We ran PBE on Fe2Ni (space group I4/mmm) (+0.8% biaxial strain in the (001) plane) and found that its cell length a is 2.509 Å, its lattice parameter c is 11.01 Å, its density ρ is 8.167 g/cm³, its mean nearest-neighbor separation is 2.509 Å, its shortest Fe–neighbor distance in the first coordination shell is 2.509 Å and its longest Fe–X distance (X = first-shell neighbor) is 2.616 Å.
We ran PBE+D3(BJ)+SOC on an isolated sheet of InS (-2.4% uniaxial strain along the shortest lattice vector) and found that its E_strain is 3.237 meV atom⁻¹ and its uniaxial membrane stress (negative in compression) is -1.351 N/m.
When Cr2O6Ru (space group P4_2/mnm) is calculated with r²SCAN, the largest single-site spin moment (m_max) is 2.520 μ_B.
When W3Mo (space group P2/m) (+1.5% uniaxial strain along [100]) is calculated with PBEsol, the longest W–X distance (X = first-shell neighbor) is 2.778 Å and the average lateral strain is -0.440 %.
When Fe3Se4 (space group C2/m) (+0.8% isotropic strain within the (010) plane) is calculated with PBEsol, the net spin moment is 0.6 Bohr magnetons per atom. In experiments on unstrained Fe3Se4 (C2/m), the saturation moment per atom is 0.09857 μB (experimental value quoted from Adachi 1961).
We ran PBEsol on MgZnO2 (space group P3m1) (+3% uniaxial strain along [0001], other dimensions held) and found that its mean nearest-neighbor separation is 1.990 Å, its shortest Mg–neighbor distance in the first coordination shell is 1.981 Å and its longest Mg–X distance (X = first-shell neighbor) is 2.013 Å.
We ran PBEsol+D3 on kyanite (Al2O5Si) (P = 1.5 GPa) and found that its electron effective mass is 0.41 mₑ.
We ran LDA on O4Ru (space group C2/c) (remark: doubtful) and found that its harmonic average of the effective mass of holes over crystal directions is 1.811 mₑ.